Calculated properties

## Ge3SSeTe [P3m1]
MACE-MPA-0 (machine-learned potential) results
V/N: 24.2 Å3/atom

## Li3GaIn2O6 [C2/m]
GGA-PBEsol results
V/N: 10.3 Å3/atom

## ordered ZnSe0.25S0.75 [Cm]
GGA-PBE results
V/N: 20.9 Å3/atom

## barium lead titanium oxide (BaPbTi2O6) [Amm2]
PBEsol+U results
remark: doubtful
V/N: 12.6 Å3/atom

## ordered Si0.75Ge0.25 [P-4m2]
GGA-PBE results
V/N: 21.3 Å3/atom

## Sb2Se3 [Pnma]
PBE+D3(BJ) results
V/N: 26.3 Å3/atom
expt.: volume = 27.09 Å³/atom (diffraction)

## L11 CuNi
PET-OMat-S (machine-learned potential) results
V/N: 11.2 Å3/atom

## ruthenium manganese oxide (RuMnO4) [Cmmm]
GGA-PBEsol results
remark: doubtful
V/N: 9.7 Å3/atom

## Al3GaAs4 [P-43m]
GGA-PBE results
V/N: 23.7 Å3/atom

## yttrium nickel borocarbide [I4/mmm]
GGA-PBE results
V/N: 10.9 Å3/atom

## ordered TiSe1.5Te0.5 [P3m1]
PBE+D3(BJ) results
V/N: 22.2 Å3/atom

## tetradymite (Bi2Te2S) [R-3m]
PET-MAD-S 1.6+D3(BJ) (machine-learned potential) results
V/N: 31.3 Å3/atom
expt.: volume = 32.48 Å³/atom (diffraction)

## TiCoNi2Al2 [Amm2]
SevenNet-l3i5 (machine-learned potential) results
remark: doubtful: it relaxed to a cell whose proportions differ from the given one's by over 8%
V/N: 12.3 Å3/atom

## boron arsenide [P-6m2]
rev-vdW-DF2 results
V/N: 18.2 Å3/atom
expt.: BAs (F-43m): volume = 13.63 Å³/atom (diffraction)

## ordered In0.75Al0.25P0.75Sb0.25 [Pmm2]
PET-OMat-S (machine-learned potential) results
V/N: 27.1 Å3/atom

## BaMoP2O8 [C2/m]
GGA-PBEsol results
V/N: 14.2 Å3/atom
expt.: volume = 14.06 Å³/atom (diffraction)